First-principles data

Calculations on triclinic ordered ZnSn0.5Ge0.5P0.5As1.5 (space group #1) with MS1 (remark: doubtful: the cell isn't fully relaxed) yield an energy of formation of -0.17 eV/atom.
Calculations on orthorhombic In2B3P2Sb3 (space group #44) with hybrid DFT (HSE06) (remark: doubtful) yield a density of states within about 0.2 eV of the Fermi level of 0.136 states/eV per atom.
Calculations on tetragonal Zn2AuMgSe4 (space group #121) (-1.2% biaxial strain in the (001) plane) with DFT (LDA) yield a theoretical band gap of 0.00 eV.
Calculations on monoclinic SnHfSe4 (space group #10) with r2SCAN+D3(BJ) yield a density of 6.531 g/cm³, a mean distance to the nearest neighbour of 2.678 Å, a mean distance from Sn to its 6 nearest neighbours of 2.713 Å and a mean distance from Hf to its 6 nearest neighbours of 2.683 Å.
With r2SCAN+SOC, we obtain for hexagonal SnCuLu (space group #186) a volume of 20.4 Å³/atom.
Calculations on tetragonal WTi4 (space group #87) with GAM yield a density of states within about 0.2 eV of the Fermi level of 1.828 states/eV per atom.
With DFT (LDA), we obtain for cubic NbTiBa2O6 (space group #225) (at 6 GPa) a density of states within about 0.2 eV of the Fermi level of 0.204 states/eV per atom.
With SCAN, we obtain for tetragonal CSi2 (space group #119) a theoretical band gap of 0.00 eV.
Calculations on ZrNbV2N4 (space group Pmm2) with hybrid DFT (HSE06) yield a theoretical band gap of 0.00 eV.
With vdW-DF3-opt1, we obtain for monoclinic WZrS4 (space group #8) a density of states within about 0.2 eV of the Fermi level of 0.563 states/eV per atom.
With evGW0@PBEsol, we obtain for tetragonal ZnMg2O3 (space group #139) (+2.4% uniaxial strain along [110]) a theoretical smallest direct gap of 5.541 eV.
With r2SCAN+SOC, we obtain for Ti5Ru (space group Cmmm) (+3% uniaxial strain along [100]) a density of states within about 0.2 eV of the Fermi level of 1.147 states/eV per atom, an energy relative to the unstrained cell of 8.208 meV/atom and a uniaxial stress, positive in tension of 5.481 GPa.
With DFT (r2SCAN), we obtain for orthorhombic MoMg3P4 (space group #31) (+1% uniaxial strain along [100]) a lowest optical phonon at the zone centre (negative if imaginary) of 63.65 cm⁻¹.
With HISS, we obtain for Be2SnSiAs4 (space group I-4) (+0.8% biaxial strain in the (110) plane) a theoretical band gap of 1.60 eV.
Calculations on Ti2FeIr2PdAl2 (space group P-4m2) with DFT (r2SCAN) yield a lattice constant a of 4.215 Å, a lattice constant c of 6.295 Å, a density of 10.34 g/cm³, a mean distance to the nearest neighbour of 2.604 Å, a shortest distance from Ti to its first shell of neighbours of 2.577 Å and a longest distance from Ti to its first shell of neighbours of 3.270 Å.
Calculations on rhombohedral CoZrSi2 (space group #166) with HSEsol yield an elastic constant C13 of 105.2 GPa, an elastic constant C33 of 272.8 GPa, an elastic constant C44 of 114.3 GPa, a Poisson's ratio (Hill average) of 0.259, a longitudinal speed of sound in a polycrystal of 7.367 km/s and a transverse speed of sound in a polycrystal of 4.201 km/s.
Calculations on rhombohedral ordered ZnS0.5Se0.5 (space group #160) with DFT (PBEsol) yield a lowest optical phonon at the zone centre (negative if imaginary) of 60.68 cm⁻¹, a mean lattice thermal conductivity at 300 K of 17.49 W/(m K), a lattice thermal conductivity across the c axis at 300 K of 17.55 W/(m K), a lattice thermal conductivity along the c axis at 300 K of 17.36 W/(m K) and a mean lattice thermal conductivity at 300 K with a single isotope of each element of 18.30 W/(m K).
Calculations on tetragonal Co2ZrBa (space group #123) with HSE12s yield a net moment of 0.59 μB/atom.
Calculations on CoNiCuAl3 (space group P3m1) (-1.6% biaxial strain in the (11-20) plane) with DFT (r2SCAN) yield a volume of 11.7 Å³/atom.
Calculations on hexagonal WCdN2 (space group #186) (on the lattice of ZnWN2) with r2SCAN+SOC yield a density of states within about 0.2 eV of the Fermi level of 0.045 states/eV per atom.
With r2SCAN+rVV10, we obtain for rhombohedral GeSbSe3 (space group #148) an energy of formation of -0.28 eV/atom.
Calculations on sinoite (Si2N2O) (+1.12% shear strain between [001] and [100]) with DFT (r2SCAN) (remark: without LO-TO splitting) yield a top optical phonon of 1081 cm-1.
Calculations on B3 BeSe (+1.6% biaxial strain in the (110) plane) with DFT (r2SCAN) yield a theoretical smallest direct gap of 4.669 eV. Experiment gives unstrained BeSe (zincblende, F-43m) a smallest direct gap of 5.5 eV (direct gap at zone centre).
Calculations on tetragonal Mo5Nb2Ta (space group #139) (-0.5% biaxial strain in the (001) plane) with DFT (r2SCAN) (remark: without LO-TO splitting) yield a top optical phonon of 262 cm-1.
With r2SCAN+rVV10, we obtain for orthorhombic NiIrMo2 (space group #47) a volume of 13.9 Å³/atom.
Calculations on tetragonal InHfSc2C (space group #123) (+1% uniaxial strain along [110]) with r2SCAN+rVV10 yield a density of states within about 0.2 eV of the Fermi level of 0.393 states/eV per atom.
Calculations on tetragonal PbLi2GeS4 (space group #121) (-1.2% uniaxial strain along [001]) with DFT (r2SCAN) yield a theoretical band gap of 2.66 eV. In the lab, unstrained PbLi2GeS4 (I-42m) shows an optical gap of 2.41 eV (reported as an indirect gap, at an unstated temperature).
With r2SCAN-L, we obtain for HfZr5C3N3 (space group P3m1) a density of states within about 0.4 eV of the Fermi level of 0.258 states/eV per atom.
Calculations on PtTiNb2S8 (space group P3m1) (+2.4% biaxial strain in the (0001) plane) with rVV10 yield a density of states within about 0.4 eV of the Fermi level of 0.479 states/eV per atom, an energy relative to the unstrained cell of 11.97 meV/atom and a mean in-plane stress, positive in tension of 3.835 GPa.
Calculations on cubic In2CaO4 (space group #227) with PET-MAD-S 1.6 (machine-learned potential) (remark: without LO-TO splitting) yield a top optical phonon of 601 cm-1.
With DFT (PBEsol), we obtain for BaCa2As2 (space group P-3m1) a volume of 31.9 Å³/atom.
Calculations on monoclinic SnSr2I6 (space group #12) (+3% biaxial strain in the (001) plane) with DFT (LDA) (remark: without LO-TO splitting) yield a top optical phonon of 147 cm-1.